With GFN1-xTB (tight binding), we obtain for willemite-II silicon nitride ((110) biaxial strain, ε = -4.5%) a calculated electronic band gap of 4.27 eV. When unstrained Si3N4 (amorphous) is measured, the band gap is 5.0 eV (approximate value). Calculations on CuPt-ordered InGaAs$_2$ (space group #160) with PBE+D3 yield an energy relative to the Cm phase of 12.65 meV/atom. With PBEsol, we obtain for the indium gallium aluminum phosphide In$_3$Ga$_2$AlP$_6$ (space group #8) a formation energy from the elements of -0.31 eV atom⁻¹. With PBE+U, we obtain for the rubidium iron tantalum oxide RbFe$_2$TaO$_6$ (space group #44) a unit cell dimension a of 3.644 Å, a b of 8.220 Å and a lattice constant c of 10.03 Å. Calculations on the sodium lanthanum zirconium oxide NaLaZr$_2$O$_6$ (space group #44) with PBEsol yield an energy relative to the P4/mmm phase of -27.27 meV/atom. With PBE0, we obtain for goethite (HFeO2) (space group Pnma) a calculated minimum vertical band gap of 4.183 eV and a highest spin magnetic moment among all atomic sites of 3.912 Bohr magnetons. Experiment gives it an ordered moment of 4 μB (α (goethite), for Fe). With PBEsol, we obtain for the zirconium ruthenium arsenide ZrRuAs (space group #189) a near-Fermi-level density of states (DOS, window half-width ≈ 0.2 eV) of 0.639 states/eV per atom. With PBE, we obtain for the magnesium zinc oxide MgZnO$_2$ (space group #160) ((0001) biaxial strain, ε = -4.5%) a calculated electronic band gap of 1.65 eV. Experiment gives Mg0.5Zn0.5O (alloy) a band gap of 4.5 eV (film). With PBE, we obtain for cobalt difluoride (space group #136) (-3.6% (001) biaxial strain, out-of-plane dimension fixed) a highest spin magnetic moment among all atomic sites of 2.574 Bohr magnetons, a strain energy of 25.45 meV/atom and a half-trace of the in-plane stress tensor (compression negative) of -9.316 GPa. Measurements on unstrained CoF2 (P42/mnm) find an ordered moment of 2.57 μB (for Co, at a low temperature). With PBEsol, we obtain for the sodium manganese nickel oxide Na$_2$MnNiO$_4$ (space group #119) (-2.4% (100) biaxial strain, out-of-plane dimension fixed) an average distance from each atom to its closest neighbor of 1.910 Å, a shortest Ni–neighbor distance in the first coordination shell of 1.849 Å and a longest Ni bond length in the first coordination shell of 1.861 Å. Calculations on the barium vanadium oxide Ba$_2$V$_3$O$_9$ (space group #4) with PBE+U yield a volume of 15.7 A^3/atom. When it is measured, the volume is 14.70 Å³/atom (diffraction). Calculations on matlockite-type PbFBr with WC (remark: doubtful: it relaxed to a cell whose proportions differ from the given one's by over 8%) yield an electron effective mass m* of 0.39 mₑ. Calculations on a nanosheet of CrAsS$_4$ (biaxially strained in plane by +2.25%) with r2SCAN (remark: not the ground state) yield a highest spin magnetic moment among all atomic sites of 3.007 Bohr magnetons, a strain energy of 7.523 meV/atom and a mean normal membrane stress (tension positive) of 1.540 N/m. With PBE+D3(BJ), we obtain for the copper zinc bismuth sulfide CuZnBiS$_4$ (space group #82) (at a pressure of 0.5 GPa) (remark: doubtful) a near-Fermi-level density of states (DOS, window half-width ≈ 0.2 eV) of 0.305 states/eV per atom. With vdW-DF-cx, we obtain for a sheet of MgI2 (+1.6% uniaxial strain in its plane, at right angles to a shortest lattice vector, other dimensions held) (remark: without LO-TO splitting) a highest phonon wavenumber at q = 0 (without LO–TO splitting) of 301 cm-1. Calculations on a sheet of SnSiS2Se2 with SCAN (remark: doubtful) yield an E$_{vac}$ − E$_{CBM}$ of 5.49 eV. Calculations on SnSi4Ge5 (space group R3m) (+1.6% uniaxial strain along [0001], other dimensions held) with PBEsol yield an average distance from each atom to its closest neighbor of 2.435 Å, a shortest Sn–neighbor distance in the first coordination shell of 2.554 Å and a longest Sn bond length in the first coordination shell of 2.667 Å. With PBEsol, we obtain for Ga3P2N (space group Cmc21) (+1.6% uniaxial strain along [001]) (remark: doubtful) an electron effective mass m* of 0.35 mₑ. Calculations on O3-sodium cobalt oxide with PBEsol yield a crystal density of 5.099 g/cm³, an average distance from each atom to its closest neighbor of 2.023 Å, a unit cell dimension a of 2.891 Å, a lattice constant c of 15.38 Å and a mean distance between the cobalt site and the 6 closest atoms of 1.925 Å. Experiment gives it a = 2.88, c = 15.58 Å (rhombohedral, ABCABC oxygen packing, powder). Calculations on the indium scandium oxide InScO$_3$ (space group #167) with PBEsol yield a B$_0$ of 156 GPa. With HSE06@PBE, we obtain for the tin zinc sulfide SnZnS$_2$ (space group #160) ((0001) biaxial strain, ε = -1.2%) a calculated electronic band gap of 1.63 eV. With PBE, we obtain for the strontium calcium molybdenum oxide Sr$_2$CaMoO$_6$ (space group #225) an electron effective mass m* of 0.85 mₑ. With PBE, we obtain for a nanosheet of SnGeSb$_4$Te$_8$ a VBM depth below vacuum of 4.62 eV. Calculations on Ga$_2$AlAsSb$_2$ (space group #44) with r2SCAN yield a unit cell dimension a of 4.238 Å, a b of 4.247 Å, a lattice constant c of 17.91 Å, a crystal density of 4.994 g/cm³, an average distance from each atom to its closest neighbor of 2.572 Å and a shortest Ga–neighbor distance in the first coordination shell of 2.525 Å. Calculations on LiSbS$_2$ (space group #15) ((100) biaxial strain, ε = -0.5%) with optB88-vdW yield a calculated electronic band gap of 0.00 eV. With MACE-MPA-0 (machine-learned potential), we obtain for BiTaO4 (space group Cmmm) (started as Cmmm) a formation energy from the elements of -2.29 eV atom⁻¹. Calculations on Bi2NiAlO6 (space group R3) with PBEsol yield a magnetic moment of 0.10 μB/atom. With PET-OMat-S (machine-learned potential), we obtain for W3TaGeSi7 (space group Cm) a volume of 14.1 A^3/atom. Calculations on HfMoSe4 (space group P-4m2) with PBE yield a crystal density of 7.349 g/cm³, an average distance from each atom to its closest neighbor of 2.683 Å, a unit cell dimension a of 4.537 Å, a lattice constant c of 6.481 Å and a mean distance between the molybdenum site and the 4 closest atoms of 2.658 Å. With PBEsol, we obtain for titanium orthosilicate (space group #31) a total (electronic + ionic) dielectric constant of 42.1. As measured, Ti0.5Si0.5O2 (alloy) has a static permittivity of 23 (sol-gel film calcined at 600 C, 0.5 kHz to 13 MHz, approximate). With PW91, we obtain for NaO4I (space group I41/a) a minimum optical phonon frequency ω$_{min}$ at the Γ point (imaginary modes negative) of 79.70 cm-1. With r²SCAN+D4, we obtain for CdZn$_3$Se$_2$Te$_2$ (space group #6) (at a pressure of 1.5 GPa) an electron effective mass m* of 0.11 mₑ.